With optB86b-vdW, we obtain for L1₂-ordered Pt₃Ag (-1% uniaxial strain parallel to [110]) a ⟨v_F⟩ of 4.183 10⁵ m/s, a total energy per atom referenced to zero strain of 0.927 meV/atom and a uniaxial stress σ (positive in tension) of -1.939 GPa.
With MEAM (force field), we obtain for A15 iron (-1.2% equibiaxial strain in (001)) a lowest ω_opt(Γ) (< 0 if imaginary) of 131.1 cm⁻¹.
With GGA-PBEsol, we obtain for tetragonal HfZn₂Si in P4/mmm a formation energy from the elements of -0.36 eV atom⁻¹.
Calculations on Mg2BeHgTe4 in P-42m with MACE-MPA-0 (machine-learned potential) yield a v_t (polycrystal) of 1.712 km s⁻¹ and a Debye temperature from elastic constants of 180.3 K.
Calculations on α-VIr in Cmmm with LDA (remark: without LO-TO splitting) yield a highest phonon wavenumber at q = 0 (without LO–TO splitting) of 342 cm⁻¹.
With r²SCAN, we obtain for tetragonal zinc(II) oxide in I4cm (-4.5% biaxial strain parallel to (110), zero out-of-plane strain) a mean NN distance of 1.848 Å, a shortest bond length from O to its first coordination sphere of 1.837 Å and a maximum distance from O to its first-shell neighbors of 1.966 Å.
When LuTaO4 (P2/c) is measured, the volume is 11.92 Å³/atom (diffraction). With GGA-PBEsol, we obtain for M'-type lutetium tantalate a cell volume per atom of 11.7 Å³ per atom.
With r²SCAN, we obtain for cubic CdRh₂Sn in Fm3̄m a volumetric mass density of 11.12 g cm⁻³, a mean NN distance of 2.767 Å, an a-axis lattice constant of 6.391 Å and a mean distance between the tin site and the 8 closest atoms of 2.767 Å.
With rigid-ion Morse (force field), we obtain for calcium metagermanate perovskite in Pnma (+0.5% uniaxial strain parallel to [001]) a total energy per atom referenced to zero strain of 0.255 meV/atom and a uniaxial stress σ (positive in tension) of 1.556 GPa.
In experiments on La2O3 (P-3m1) at ambient pressure, the static permittivity is 30 (approximate). Calculations on trigonal lanthanum(III) oxide in P3̄m1 (at 8 GPa) with GGA-PBEsol yield a total (electronic + ionic) dielectric constant of 21.4.
Experiment gives Cu2HfTe3 (C2/m) a volume of 24.42 Å³/atom (diffraction). Calculations on monoclinic Cu₂HfTe₃ in P2₁/m with PET-OMat-S (machine-learned potential) yield a cell volume per atom of 25.5 Å³ per atom.
Experiment gives LuCo2 (Fd-3m) a volume of 15.06 Å³/atom (diffraction). With MACE-MPA-0 (machine-learned potential), we obtain for tetragonal LuCo₂ in I4₁/amd a cell volume per atom of 14.9 Å³ per atom.
With LDA, we obtain for rhombohedral ordered In₀.₇₅Ga₀.₂₅As₀.₂₅Sb₀.₇₅ in R3m a formation energy from the elements of -0.12 eV atom⁻¹.
Calculations on tetragonal AlB₂P₂As in I4̄m2 with WC (remark: doubtful) yield a CBM effective mass of 0.38 m₀.
With mBEEF, we obtain for cubic Zr₃As₄ in I4̄3d a cell volume per atom of 19.0 Å³ per atom.
Calculations on monoclinic Ti₂RuSi₂ in C2/m with GGA-PBEsol yield a cell volume per atom of 14.5 Å³ per atom.
With GGA-PBEsol, we obtain for rhombohedral Ag₂Ni₃As in R3̄m a formation energy from the elements of -0.05 eV atom⁻¹.
With TPSS, we obtain for monoclinic ordered Cd₀.₅Hg₀.₅Se₀.₅S₀.₅ in Cc (remark: doubtful: it includes the strain energy of another functional's geometry) an energy of mixing ΔE_mix (reference states: CdHgSe₂ and CdHgS₂, both in space group I4̄2d) of 2.743 meV/atom.
With MEAM (force field), we obtain for V5Ni in P2/m (+1% biaxial strain in the (001) plane) a lowest ω_opt(Γ) (< 0 if imaginary) of 115.0 cm⁻¹.
With EV93, we obtain for Ti2Pt2GeSi in R3m (remark: doubtful) a direction-averaged optical dielectric constant of 18.11 and a n_avg (long-wavelength limit, mean over directions) of 4.256.
Calculations on tetragonal AlBAs₂ in P4̄m2 (-1% equibiaxial strain in (001)) with HSE06 yield a calculated band gap of 1.25 eV.
Calculations on ZrNbC in P-62m (on the lattice of ZrWC) with SCAN+rVV10 yield a DOS within ~0.2 eV of E_F of 0.751 states/eV per atom.
With TM, we obtain for Ca2Ir2AlSi in P4mm (remark: doubtful: it includes the strain energy of another functional's geometry) a formation energy from the elements of -0.68 eV atom⁻¹.
Calculations on cubic WPtCuZn in F4̄3m with GGA-PBEsol yield a DOS within ~0.2 eV of E_F of 0.815 states/eV per atom, a ⟨v_F⟩ of 3.237 10⁵ m/s, an unscreened plasma energy averaged over polarisation directions of 4.530 eV and a ⟨ρλ⟩ (orientational average) of 9.499 10⁻¹⁶ Ω m².